DFT results

* ordered CdInAl0.5Ga0.5O4 (No. 160): DFT-PBEsol atomic volume 12 Å^3/atom
* Sc3GaAlN5 (Cm): DFT-PBEsol atomic volume 10 Å^3/atom
* ordered Cd0.4Hg0.2Zn0.4Se0.6S0.4 (No. 8): DFT-PBEsol atomic volume 25 Å^3/atom
* beta-silicon nitride (No. 176): DFT (r2SCAN) atomic volume 10 Å^3/atom; vs expt.: volume = 10.40 Å³/atom (295 K, diffraction)
* ordered Ba0.5Ca0.5HfO3 (No. 121): MACE-MPA-0 (machine-learned potential) atomic volume 14 Å^3/atom
* GeScBiTe4 (I-4m2): DFT (LDA) atomic volume 30 Å^3/atom
* Zr2Fe (I4/mcm): SevenNet-0 (machine-learned potential) atomic volume 19 Å^3/atom; vs expt.: volume = 19.01 Å³/atom (diffraction)
* TaSrO3 (No. 166): MACE-MPA-0 (machine-learned potential) atomic volume 13 Å^3/atom
* platinum: DFT-PBEsol atomic volume 15 Å^3/atom; vs expt.: volume = 15.09 Å³/atom (diffraction)
* SnMn3 (No. 194): SevenNet-l3i5 (machine-learned potential) atomic volume 14 Å^3/atom; vs expt.: volume = 15.77 Å³/atom (diffraction)
* AlGa2AsNP (No. 20): PET-OMAD-S (machine-learned potential) atomic volume 17 Å^3/atom
* Mn2FeNi (P4mm): DFT-PBEsol (remark: doubtful) atomic volume 11 Å^3/atom
* HfZrSi2 (Pmc21): PET-OMat-S (machine-learned potential) atomic volume 17 Å^3/atom
* SiGe7 (Cm): DFT-PBEsol atomic volume 22 Å^3/atom
* Mg7Li (No. 187): MEAM (force field) atomic volume 23 Å^3/atom
* ordered WTe1.5Se0.5 (No. 156): rev-vdW-DF2 atomic volume 24 Å^3/atom
* SnSi2Ge3 (No. 44): PET-OMat-S (machine-learned potential) atomic volume 24 Å^3/atom
* Te2Se (No. 5): PET-OMat-S+D3(BJ) (machine-learned potential) atomic volume 29 Å^3/atom
* ordered Mg0.25Zn0.75O (No. 221): DFT (LDA) atomic volume 9 Å^3/atom
* rock salt niobium monocarbide (No. 225): DFT-PBEsol atomic volume 11 Å^3/atom; vs expt.: volume = 11.16 Å³/atom (diffraction)
* CsCl-type AuMg: PET-OMAD-S (machine-learned potential) atomic volume 17 Å^3/atom; vs expt.: volume = 17.48 Å³/atom (diffraction)
* CrVO4-type PVO4 (No. 63): SevenNet-0 (machine-learned potential) (remark: not the ground state) atomic volume 11 Å^3/atom; vs expt.: volume = 10.65 Å³/atom (diffraction)
* Y2ZnSe4 (Fd-3m): PET-OMAD-S (machine-learned potential) atomic volume 26 Å^3/atom
* NaLiTaNbS6 (R3): PET-OMat-S (machine-learned potential) atomic volume 22 Å^3/atom